Calculated properties

HISS gives Ni16Cu2Al27 in Cm (middle pair) (remark: doubtful: it includes the strain energy of another functional's geometry) an energy change ΔE on forming the pair from isolated defects of 0.014 eV.

DFT-PBEsol predicts that Cu3NiPt2(001) in I41/amd (5.5 Å film) has a near-Fermi-level density of states (DOS, window half-width ≈ 0.2 eV) of 1.019 states/eV per atom, a spin polarisation of the electronic states near the Fermi level of -54.07 % and a highest spin moment of any atom of 0.615 μ_B.

DFT-HSE06 predicts that a substitutional Te impurity at the Sb site (site 1 of 2) in Ga4PAs2Sb in P3m1 (1 in 6) has a calculated max. energy gap near E_F of 0.567 eV and a calculated occupied-unoccupied gap of 0.000 eV.

DFT-HSE06 gives La substituting for Ce in CeNi2 in Fd-3m (1 in 8) a near-Fermi-level density of states (DOS, window half-width ≈ 0.4 eV) of 1.042 states/eV per atom.

DFT-HSE06 gives Zr substituting for Ti (7-fold site) in Ti5Se4 in I4/m (1 in 15) a substitution energy of 0.0 eV.

DFT-PBEsol predicts that a neutral La vacancy in LaAgCuGe2 in I-4m2 (25-atom cell) has a near-Fermi-level density of states (DOS, window half-width ≈ 0.4 eV) of 0.343 states/eV per atom.

DFT-HSE06 predicts that the neutral H interstitial in Zr4Sc in C2/m (30-atom cell, Sc-rich) (remark: doubtful: it includes the strain energy of another functional's geometry) has a formation energy E_f of -0.9 eV.

DFT-HSE06 predicts that a substitutional Sb impurity at the Sn site in Sn2Cd3MgO8 in Imm2 (1 in 4) (remark: doubtful: it includes the strain energy of another functional's geometry) has a substitution energy of 1.6 eV.

DFT-r2SCAN gives the (100) surface of CuBiS2 in Fdd2 (7.6 Å film) an E_surf of 0.2 J m⁻².

DFT-r2SCAN predicts that Sn3Zr2S3Se7 in Cm (remark: doubtful: it includes the strain energy of another functional's geometry) has a ΔE_f of -0.9 eV per atom.

Experimentally, SnCaO3 (R-3) has a band gap of 4.4 eV (powder, optical absorption). GW (G₀W₀@HSE06) gives ilmenite-type SnCaO3 a calculated max. energy gap near E_F of 5.654 eV and a calculated occupied-unoccupied gap of 5.654 eV.

DFT-r2SCAN predicts that CoLaC in P21/c has a volume per atom of 16 A^3/atom.

DFT (LDA) gives CdC4N2H4Cl2(100) in C2/m (17.3 Å film) a CBM depth below vacuum of 4.4 eV.

HISS gives La substituting for Ca in CaPd4P2 in P42/mnm (25% La) a near-Fermi-level density of states (DOS, window half-width ≈ 0.4 eV) of 0.303 states/eV per atom.

DFT-PBEsol gives the (11-20) surface of CsZnAs in P-6m2 (6.3 Å film) a CBM depth below vacuum of 2.5 eV.

DFT-PBEsol gives AuCs4H3 in Pmmm a calculated max. energy gap near E_F of 1.328 eV and a calculated occupied-unoccupied gap of 1.328 eV.

DFT-r2SCAN gives GaIn3N2As2(010) in Cm (5.7 Å film) a valence band maximum below the vacuum level of 5.2 eV.

DFT-HSE06 gives In substituting for Sn (site 1 of 3) in Sn3Ge11Si2 in P3m1 (1 in 9) a calculated occupied-unoccupied gap of 0.000 eV.

HISS predicts that a substitutional W impurity at the vanadium site in VTaSi2As2 in P4mm (1 in 4) has a near-Fermi-level density of states (DOS, window half-width ≈ 0.4 eV) of 0.161 states/eV per atom.

DFT-r2SCAN gives a neutral Se antisite on the Sn site (site 2 of 2) in Sn2Pb3SeTe4 in Cm (30-atom cell) an average outward movement of the atoms coordinating the defect site of 0.041 Å and a displacement d_max of the most displaced host atom of 0.235 Å.

PET-OMAD-S (machine-learned potential) predicts that BiIn2LiS2 in I-4m2 has a B_0 of 35 GPa.

DFT-r2SCAN predicts that a substitutional P impurity at the Mg site in NiAs-type MgTe (1 in 24) has a lattice parameter a of 4.196 Å, a lattice parameter c of 6.872 Å, an average of the 6 shortest interatomic distances from the doping site of 2.907 Å and a volumetric strain based on volume per atom of -0.207 %.

DFT-HSE06 predicts that Zn2RhBa(11-20) in R3m (8.7 Å film) has a near-Fermi-level density of states (DOS, window half-width ≈ 0.2 eV) of 0.383 states/eV per atom.

DFT (LDA) gives a substitutional Si impurity at the Ge site in α-ThSi2-type LaGe2 (1 in 20) a near-Fermi-level density of states (DOS, window half-width ≈ 0.4 eV) of 0.407 states/eV per atom.

DFT-PBEsol gives Ga2BaO4 in P6322 a frequency of the highest optical mode at Γ in the computed cell of 857.1 cm^-1.

r2SCAN+D4 gives a substitutional N impurity at the O site (next to 3 Bi) in Bi4MgO8 in P-1 (1 in 16) a substitution energy of 4.3 eV.

WC gives SnSrS2(110) in Pmn21 (11.7 Å film) a calculated minimum direct band gap of 0.584 eV.

r2SCAN+SOC gives TiZr5C6 in P-1 a near-Fermi-level density of states (DOS, window half-width ≈ 0.4 eV) of 0.138 states/eV per atom.

DFT-PBEsol gives a substitutional N impurity at the O site (4-fold site) in PuSrO4 in R-3m (1 in 16) a lattice parameter a of 3.895 Å, a lattice parameter c of 18.15 Å, an average distance from the dopant site to its nearest neighbor of 1.803 Å and a volumetric strain based on volume per atom of 0.024 %.

DFT-HSE06 gives the neutral Li interstitial in Zn7CdS6Te2 in Cm (32-atom cell) a calculated max. energy gap near E_F of 1.650 eV and a calculated occupied-unoccupied gap of 0.000 eV.

HISS predicts that the (100) surface of Cd2Hg2ZnSe5 in I-4m2 (8.5 Å film) has a CBM depth below vacuum of 4.3 eV.

LDA+U+SOC gives a two-dimensional structure of UO2Br in Cmcm (2 layers) (remark: doubtful) a CBM depth below vacuum of 5.9 eV.